Simulation summary

GFN1-xTB (tight binding) predicts that zinc-blende SiGe (F-43m) (+2% uniaxial strain along [001]) has a volume of 23.3 Å³ per atom. PET-OMat-S (machine-learned potential) predicts that Hg3Pt2Se2Te3 (C2/m, #12) has a volume of 25.3 Å³ per atom. HSE06+D3 predicts that AlGa3Se3S (P3m1, #156) ((0001) biaxial strain, ε = -1.5%) has a volume of 23.8 Å³ per atom. DFT-PBEsol predicts that NiZr2AsP (P63/mmc, #194) has a volume of 16.3 Å³ per atom. When unstrained Mo3Si (Pm-3n) is measured, the volume is 14.61 Å³/atom (diffraction). PET-OMAD-S (machine-learned potential) gives A15 Mo3Si (Pm-3n) (-3% biaxial strain in the (001) plane) a volume of 13.7 Å³ per atom. DFT-PBEsol gives Bi2Sr4O (I4/mmm, #139) a volume of 30.8 Å³ per atom. As measured, W2ZrO8 (P213) has a volume of 17.44 Å³/atom (diffraction). HSE06+D3 predicts that W2ZrO8 (P-3m1, #164) has a volume of 16.9 Å³ per atom. DFT-PBEsol predicts that WRuCo4 (F-43m) has a volume of 11.4 Å³ per atom. BEEF-vdW gives NiSc2In (P4/mmm, #123) a volume of 19.5 Å³ per atom. DFT (r2SCAN) predicts that SrCaO4 (C2/m, #12) (pressurized to 12 GPa) has a volume of 11.8 Å³ per atom. OFR2 predicts that BaZrSn2O6 (P4mm) has a volume of 14.2 Å³ per atom. DFT (r2SCAN) predicts that GaAgZn2Se4 (Amm2, #38) has a volume of 24.2 Å³ per atom. DFT-PBEsol gives VW3O8 (Immm) a volume of 10.7 Å³ per atom. PET-OMat-S (machine-learned potential) predicts that In2LaNaI6 (R3, #146) (-4.5% axial strain in the [0001] direction) has a volume of 46.0 Å³ per atom. DFT (LDA) gives AlGa3NP3 (Amm2, #38) a volume of 17.3 Å³ per atom. DFT (r2SCAN) gives RuMnTa2 (P4/mmm, #123) a volume of 14.9 Å³ per atom.